Experimentally, AgGaS2 (I-42d) has a volume of 21.15 Å³/atom (diffraction). Within BLYP, chalcopyrite AgGaS2 in I-42d is found to have an atomic volume of 24 Å³ per atom.

Within RPBE, TaAl3 in I4/mmm (on the lattice of VAl3) is found to have an electronic DOS in a window of about ±0.2 eV centered on the Fermi energy of 0.146 states/eV per atom.

BeCo2O3 in Imm2 was studied in PBE, where its lattice constant a equals 2.937 Å, its cell parameter along the b axis equals 9.092 Å, its lattice constant c equals 4.363 Å, its ρ equals 4.985 g/cc, its nearest-neighbor distance averaged over all atoms equals 1.745 Å and its shortest O–neighbor distance in the first coordination shell equals 1.642 Å.

Within PBEsol, Ga6P2AsSb3 in P3m1 (+4.5% shear strain between [0001] and [11-20]) is found to have an E_strain of 5.055 meV per atom and a shear stress component of 1.460 GPa.